Computed values

## monoclinic CsK2TlCl4 (space group P2/m)
LDA results
mean electron mass: 0.64 electron masses

## perovskite SrNbNO2
revPBE0 results
theoretical smallest direct gap: 2.099 eV
energy relative to the Ima2 structure: 79.43 meV/atom
experiment: band gap = 1.8 eV (perovskite, powder, UV-vis diffuse reflectance spectroscopy)